Computed values

With HSE06+D3, we obtain for BaSrSI2 (space group P1) a calculated band gap E_g of 3.84 eV.
With B3PW91, we obtain for Nb2SbO7F (space group Cmmm) a calculated band gap E_g of 3.44 eV.
With MS0, we obtain for TaVPt2 (space group C2/m) a calculated band gap E_g of 0.00 eV.
Calculations on the (010) Au6In2Sn surface (space group C2/m) (film thickness 8.0 Å) with GGA-PBEsol yield a calculated band gap E_g of 0.00 eV.
Calculations on the (110) Pd3NiCu2 surface (space group P4/mmm) (film thickness 8.3 Å) with HSE yield a calculated band gap E_g of 0.00 eV.
With r2SCAN+SOC, we obtain for a sheet of MoReSe4 (space group Pmmn) (1 layer) a calculated band gap E_g of 0.00 eV.
Calculations on CrIr (space group P4/mmm) with HISS yield a calculated band gap E_g of 0.00 eV.
Calculations on the (11-20) BaVRuO6 surface (space group P312) (film thickness 10.2 Å) with GGA-PBEsol (remark: not the ground state) yield a calculated band gap E_g of 0.45 eV.
Calculations on Ge8Sn4SeSTe10 (space group Cm) with HSE (remark: doubtful: the cells may differ in a second way, such as a distortion that only some of them made, so their differences needn't come from the stated change) yield a calculated band gap E_g of 0.49 eV.
With HSE, we obtain for the (101) WNi3Zn2 surface (space group P4/mmm) (film thickness 12.9 Å) a calculated band gap E_g of 0.00 eV.
With HSE, we obtain for the (10-10) Ti3Co2Cu3 surface (space group P-62m) (film thickness 16.8 Å) a calculated band gap E_g of 0.00 eV.
Calculations on the (110) surface of Cd2ZnSe3 (space group Cmc21) (4.1 Å film) with r²SCAN yield a calculated band gap E_g of 2.71 eV. Experimentally, bulk Cd2ZnSe3 (alloy, P63mc) has a band gap of 1.99 eV (295 K, photoluminescence).
With r²SCAN, we obtain for the (010) Ca2CuGe2 surface (space group C2/m) (film thickness 8.6 Å) a calculated band gap E_g of 0.00 eV.
Calculations on CoFe (space group R-3m) with vdW-DF-C09 yield a calculated band gap E_g of 0.00 eV. As measured, CoFe (phase not stated) has a band gap of 0 eV (metallic, no gap).
Calculations on tetragonal HfO2 with r²SCAN yield a calculated band gap E_g of 5.29 eV. Experiment gives HfO2 (phase not stated) a band gap of 6.0 eV.
Calculations on ordered HfTa0.5Nb0.5CrN3 (space group C2) with GGA-PBEsol yield a calculated band gap E_g of 0.00 eV.